Within RPBE, palladium ditelluride (P-3m1) (-2.4% (0001) biaxial strain) is found to have a density of states within about 0.2 eV of the Fermi level of 0.511 states/eV per atom, a mean Fermi velocity of 6.257 10⁵ m/s, an energy relative to the unstrained cell of 10.49 meV/atom and a mean in-plane stress, positive in tension of -2.613 GPa.

Within GGA-PBE, W2Ag (I4/mmm) is found to have a density of states within about 0.2 eV of the Fermi level of 0.621 states/eV per atom.

fluorite-type lanthanum dihydride (Fm-3m) was studied in r²SCAN, where its density of states within about 0.2 eV of the Fermi level equals 0.305 states/eV per atom, its mean Fermi velocity equals 5.327 10⁵ m/s, its Drude plasma energy (mean over directions) equals 3.975 eV and its resistivity times mean free path, ρλ (mean over directions) equals 17.31 10⁻¹⁶ Ω m². Experimentally, LaH2 (Fm-3m) has a plasma energy of 3.88 eV (film, ellipsometry).

Within GGA-PBEsol, CaGe (Cmcm) (in the CaSi lattice) is found to have a density of states within about 0.2 eV of the Fermi level of 0.441 states/eV per atom and a mean Fermi velocity of 4.141 10⁵ m/s.

Within r²SCAN, L11 PtCu (R-3m) (+3% biaxial strain in the (0001) plane, other dimensions held) (remark: doubtful) is found to have a density of states within about 0.2 eV of the Fermi level of 0.441 states/eV per atom.

Within GGA-PBE, NiCu2In (F-43m) is found to have a density of states within about 0.2 eV of the Fermi level of 0.434 states/eV per atom and a mean Fermi velocity of 8.057 10⁵ m/s.

Hf2Ge (I4/mcm) (+1.5% biaxial strain in the (001) plane, other dimensions held) was studied in r²SCAN, where its density of states within about 0.2 eV of the Fermi level equals 0.362 states/eV per atom, its energy relative to the unstrained cell equals 9.149 meV/atom and its mean in-plane stress, positive in tension equals 4.812 GPa.

Within GGA-PBE, hexagonal close-packed lutetium is found to have a density of states within about 0.2 eV of the Fermi level of 1.699 states/eV per atom and a mean Fermi velocity of 3.047 10⁵ m/s.

Within GGA-PBE, α-tantalum hemicarbide (P-3m1) (at 9 GPa) is found to have a density of states within about 0.2 eV of the Fermi level of 0.228 states/eV per atom and a mean Fermi velocity of 4.528 10⁵ m/s.

perovskite-type Sc3InB was studied in DFT-LDA, where its density of states within about 0.2 eV of the Fermi level equals 0.977 states/eV per atom.

Within r²SCAN, CsCl-type ScPt is found to have a density of states within about 0.2 eV of the Fermi level of 0.533 states/eV per atom, a mean Fermi velocity of 8.071 10⁵ m/s, a Drude plasma energy (mean over directions) of 7.461 eV and a resistivity times mean free path, ρλ (mean over directions) of 7.508 10⁻¹⁶ Ω m².

Within DFT-LDA, rock-salt zirconium monocarbide (Fm-3m) is found to have a density of states within about 0.2 eV of the Fermi level of 0.152 states/eV per atom, a mean Fermi velocity of 5.624 10⁵ m/s, a Drude plasma energy (mean over directions) of 3.217 eV and a resistivity times mean free path, ρλ (mean over directions) of 30.60 10⁻¹⁶ Ω m².

Within GGA-PBEsol, rock-salt scandium mononitride (Fm-3m) (under uniaxial strain of +0.8% in the [110] direction) is found to have a density of states within about 0.2 eV of the Fermi level of 0.029 states/eV per atom, an energy relative to the unstrained cell of 0.891 meV/atom and a uniaxial stress, positive in tension of 3.134 GPa.

Within RPBE, LuAuGe (P6_3mc) (at 4 GPa) (remark: doubtful) is found to have a density of states within about 0.2 eV of the Fermi level of 0.135 states/eV per atom.

NiSn2 (P-3m1) was studied in DFT-LDA, where its density of states within about 0.2 eV of the Fermi level equals 0.420 states/eV per atom and its mean Fermi velocity equals 8.962 10⁵ m/s.

B2 ScAg was studied in GGA-PBE, where its density of states within about 0.2 eV of the Fermi level equals 0.839 states/eV per atom and its mean Fermi velocity equals 4.461 10⁵ m/s.

IrRhCu6 (P-6m2) was studied in LDA (VWN), where its density of states within about 0.2 eV of the Fermi level equals 0.890 states/eV per atom.

HfZrCO (P4/mmm) (on the lattice of HfZrCN) was studied in GGA-PBEsol, where its density of states within about 0.2 eV of the Fermi level equals 0.351 states/eV per atom, its mean Fermi velocity equals 7.644 10⁵ m/s, its Drude plasma energy (mean over directions) equals 6.900 eV, its Drude plasma energy (in the basal plane) equals 6.839 eV, its Drude plasma energy (along c) equals 7.021 eV and its resistivity times mean free path, ρλ (mean over directions) equals 8.384 10⁻¹⁶ Ω m².

Within r²SCAN, elemental silver (-3% (001) biaxial strain) is found to have a density of states within about 0.2 eV of the Fermi level of 0.255 states/eV per atom, a mean Fermi velocity of 14.77 10⁵ m/s, a Drude plasma energy (mean over directions) of 9.428 eV, a Drude plasma energy (in the basal plane) of 9.418 eV, a Drude plasma energy (along c) of 9.448 eV and a resistivity times mean free path, ρλ (mean over directions) of 8.380 10⁻¹⁶ Ω m². In experiments on unstrained Ag (Fm-3m), the plasma energy is 9.2 eV (optical constants), the plasma energy is 9.1 eV (Drude, interband term separate) and the plasma energy is 9.2 eV (Drude plasma energy).

Within GGA-PBEsol, fluorite-type titanium dihydride (+1% (001) biaxial strain) is found to have a density of states within about 0.2 eV of the Fermi level of 0.515 states/eV per atom, a mean Fermi velocity of 2.117 10⁵ m/s, a Drude plasma energy (mean over directions) of 3.010 eV, a Drude plasma energy (in the basal plane) of 3.026 eV, a Drude plasma energy (along c) of 2.977 eV and a resistivity times mean free path, ρλ (mean over directions) of 12.24 10⁻¹⁶ Ω m².

HfWCN (P3m1) was studied in GGA-PBE, where its density of states within about 0.2 eV of the Fermi level equals 0.386 states/eV per atom and its mean Fermi velocity equals 3.523 10⁵ m/s.

Within GGA-PBEsol, nickeline (nickel arsenide) (P6_3/mmc) (at 8 GPa) is found to have a density of states within about 0.2 eV of the Fermi level of 0.507 states/eV per atom, a mean Fermi velocity of 6.128 10⁵ m/s, a shear modulus (Hill average) of 59.39 GPa, a Young's modulus (Hill average) of 161.5 GPa, an elastic constant C11 of 254.5 GPa and an elastic constant C12 of 176.8 GPa.

Within WC, Au2AgIn (P3m1) (remark: doubtful) is found to have a density of states within about 0.2 eV of the Fermi level of 0.243 states/eV per atom.

body-centered cubic rubidium was studied in GGA-PBE, where its density of states within about 0.2 eV of the Fermi level equals 0.899 states/eV per atom, its mean Fermi velocity equals 7.389 10⁵ m/s, its Drude plasma energy (mean over directions) equals 3.739 eV and its resistivity times mean free path, ρλ (mean over directions) equals 25.67 10⁻¹⁶ Ω m². When it is measured, the plasma energy is 3.65 eV (from optical plasma edge, core polarisation neglected).

L12 Ag3In (at 7.5 GPa) was studied in rev-vdW-DF2 (remark: doubtful), where its density of states within about 0.2 eV of the Fermi level equals 0.273 states/eV per atom.

Within r²SCAN, hexagonal tungsten carbide (uniaxial ε_[0001] = +2.4%, ε⊥ = 0) is found to have a density of states within about 0.2 eV of the Fermi level of 0.117 states/eV per atom, an energy relative to the unstrained cell of 17.70 meV/atom and a uniaxial stress, positive in tension of 22.18 GPa.

Within GGA-PBE, NiCu3 (P-6m2) is found to have a density of states within about 0.2 eV of the Fermi level of 0.506 states/eV per atom and a mean Fermi velocity of 5.512 10⁵ m/s.

Within GGA-PBEsol, Cu3Au-type ZrIr3 ((001) in-plane biaxial strain of +3%, no out-of-plane cell relaxation) is found to have a density of states within about 0.2 eV of the Fermi level of 0.733 states/eV per atom, a mean Fermi velocity of 4.921 10⁵ m/s, a Drude plasma energy (mean over directions) of 5.927 eV, a Drude plasma energy (in the basal plane) of 5.827 eV, a Drude plasma energy (along c) of 6.123 eV and a resistivity times mean free path, ρλ (mean over directions) of 8.023 10⁻¹⁶ Ω m².

Within GGA-PBEsol, MoPt (Pmma) is found to have a density of states within about 0.2 eV of the Fermi level of 0.715 states/eV per atom, a mean Fermi velocity of 3.797 10⁵ m/s, a Drude plasma energy (mean over directions) of 5.151 eV and a resistivity times mean free path, ρλ (mean over directions) of 8.900 10⁻¹⁶ Ω m².

Within GGA-PBE, AlAg (P4/nmm) is found to have a density of states within about 0.2 eV of the Fermi level of 0.394 states/eV per atom and a mean Fermi velocity of 8.904 10⁵ m/s.

Within GGA-PBE, ordered Ta0.75Nb0.25C (P4/mmm) is found to have a density of states within about 0.2 eV of the Fermi level of 0.308 states/eV per atom.

ZrHf2C3 (Immm) was studied in GGA-PBEsol, where its density of states within about 0.2 eV of the Fermi level equals 0.146 states/eV per atom, its shear modulus (Hill average) equals 183.8 GPa, its Young's modulus (Hill average) equals 442.4 GPa, its Poisson's ratio (Hill average) equals 0.203, its longitudinal speed of sound in a polycrystal equals 6.755 km/s and its transverse speed of sound in a polycrystal equals 4.122 km/s.